CuCoPdS4 (space group Imma)
functional: HSE06
theoretical band gap: 0.39 eV

ordered Hf0.5Ti0.5O2 (space group I4_1md, tetragonal)
functional: GW (G0W0@r2SCAN)
theoretical band gap: 4.15 eV
expt.: Hf0.5Ti0.5O2 (orthorhombic, Pbcn): optical gap 3.42 eV (film, annealed, indirect allowed transition, XPS Hf:Ti 0.38:0.62, optical absorption)

C3H9AsN6O4 (space group P-1, triclinic)
functional: HSE06
theoretical band gap: 5.65 eV

BiAlSe3 (space group Ama2, orthorhombic)
functional: HSE06
theoretical band gap: 2.22 eV

indium monotelluride (InTe) (space group P-6m2, hexagonal)
functional: HSE06
theoretical band gap: 1.02 eV
expt.: InTe (tetragonal TlSe-type, I4/mcm): band gap 0.4 eV (77 K, scanning tunnelling spectroscopy)

CsRbNbI6 (space group C2)
functional: r2SCAN+rVV10
theoretical band gap: 0.35 eV

CsHg(NO3)Cl2 (space group P6_3/mmc, hexagonal)
functional: r²SCAN
theoretical band gap: 3.46 eV
expt.: band gap 3.1 eV

Ba6In2Ga (space group P42/mnm)
functional: r²SCAN
theoretical band gap: 0.00 eV

Mg2CrTa2O8 (space group P-1, triclinic)
functional: HSE06
theoretical band gap: 2.82 eV

La2Mg2Sb3 (space group C2/m, monoclinic)
functional: r2SCAN+rVV10
theoretical band gap: 0.00 eV

La2Au3InAl4 (space group P-4m2, tetragonal)
functional: r²SCAN
theoretical band gap: 0.00 eV

Ba8PtAg2Au (space group P2/m)
functional: r²SCAN
theoretical band gap: 0.00 eV

InAl2SnSe6 (space group C2/c)
functional: r2SCAN+rVV10
theoretical band gap: 0.00 eV

Li6WP4 (space group P63mc)
functional: HSE06
theoretical band gap: 1.75 eV

C17H12BrClN2O (space group P-1, triclinic)
functional: HSE06
theoretical band gap: 3.49 eV

Mn3PaO8 (space group C2/m, monoclinic)
functional: HSE06
theoretical band gap: 0.00 eV

SrAgTe2 (space group I4/mmm, tetragonal)
functional: HSE06
theoretical band gap: 0.00 eV

AgC2O2 (space group P21/c)
functional: HSE06
theoretical band gap: 2.78 eV

Sr2PdPt4As3 (space group P-4m2, tetragonal)
functional: r²SCAN
theoretical band gap: 0.00 eV

Eu2YbSbO6 (space group P2_1/c, monoclinic)
functional: HSE06
theoretical band gap: 0.96 eV

LiCoCl3 (space group P21/m)
functional: HSE06
theoretical band gap: 4.55 eV

SrYBi (space group I4/mmm, tetragonal)
functional: r2SCAN+rVV10
theoretical band gap: 0.00 eV

Sr4Au2In5 (space group P2/m, monoclinic)
functional: r²SCAN
theoretical band gap: 0.00 eV

Gd3ONSe2 (space group C2/m, monoclinic)
functional: HSE06
theoretical band gap: 2.77 eV